Calculated properties

compound	space group	case	functional	remark	average volume per atom [Å3/atom]	measured
B1 YP	-	-	DFT (LDA)	-	21	volume = 22.69 Å³/atom (diffraction)
SnGeO4	P-421m	-	PET-OMAD-S (machine-learned potential)	-	11	-
A15 Nb₃Sn	-	+2% axial strain in the [111] direction	DFT-PBEsol	-	18	unstrained Nb3Sn (Pm-3n): volume = 18.49 Å³/atom (diffraction)
Hf₂V₃Rh	R3̄m	-	DFT-r2SCAN	-	16	-
SrPtSb-type BaPtAs	-	-	PET-OMat-S (machine-learned potential)	-	27	-
Al₅N₂As₃	R3m	-	PET-MAD-S 1.6 (machine-learned potential)	-	17	-
CrZrCN	R3m	-	DFT-HSE06	not the ground state	11	-
SiSe₂	I4̄2d	-	OFR2	-	26	SiSe2 (Ibam): volume = 28.25 Å³/atom (diffraction)
CrB-type CaSi	-	-3% axial strain in the [100] direction	PBEsol+D3	-	22	unstrained CaSi (Cmcm): volume = 24.22 Å³/atom (diffraction)
zinc-blende CdS	F4̄3m	+1.5% axial strain in the [111] direction	vdW-DF2	-	28	unstrained CdS (F-43m): volume = 24.81 Å³/atom (diffraction)
K3Na6As2P	Immm	-3% biaxial strain in the (010) plane	PET-OMat-S (machine-learned potential)	-	24	-
GeSiC₂	R3m	+0.5% axial strain in the [0001] direction	DFT-PBEsol	-	12	-